Computed values

At the r²SCAN+rVV10 level, AlAsSiS (No. 156) (same cell size and shape as AlPSiS) shows a computed direct band gap of 2.295 eV.

According to HSEsol, SrYCuS3 (No. 63) has a computed direct band gap of 2.418 eV.

At the r²SCAN+SOC level, ordered Mg0.2Cd0.4Hg0.4Te (No. 119) shows a computed direct band gap of 0.418 eV.

According to HSE06, palmierite-type Ba3V2O8 has a computed direct band gap of 5.561 eV. When it is measured, the optical gap is 3.57 eV (powder, diffuse reflectance edge).

According to evGW@r²SCAN, AlP (No. 136) (+3% [001] uniaxial strain) has a computed direct band gap of 2.389 eV. In the lab, unstrained AlP (F-43m) shows a smallest direct gap of 3.56 eV (300 K).

At the LDA+U level, Rb2Cu2HfS4 (No. 21) (-1.5% [001] uniaxial strain) shows a computed direct band gap of 2.735 eV.

At the r2SCAN level, RbCaSb (No. 129) shows a computed direct band gap of 2.185 eV.

At the PBEsol level, ordered AgGaS0.5Te1.5 (No. 5) (at 4.5 GPa) shows a computed direct band gap of 0.845 eV.

According to SG4, RbNaNb2O6 (Pm) (remark: doubtful: the cell's symmetry or starting geometry may have kept it from a lower structure) has a computed direct band gap of 2.097 eV.

At the HSE06 level, ordered Cd0.6Zn0.4S (No. 119) shows a computed direct band gap of 2.451 eV.

At the revPBE0 level, ordered Mg0.5Cd0.5S0.5Te0.5 (No. 25) shows a computed direct band gap of 2.677 eV.

According to DD-RSH-CAM+SOC, In2GaAlTe4 (C2) has a computed direct band gap of 1.204 eV.

According to DD-RSH-CAM, YScO3 (No. 74) has a computed direct band gap of 6.432 eV.

According to PBEsol, Rb3TaSe2Po2 (No. 42) has a computed direct band gap of 1.419 eV.

According to mTASK, Cd2GeSe4 (No. 121) (+0.8% isotropic strain within the (001) plane) has a computed direct band gap of 2.937 eV.

At the GW (G0W0 from r²SCAN) level, KGeH3 (No. 160) shows a computed direct band gap of 3.356 eV.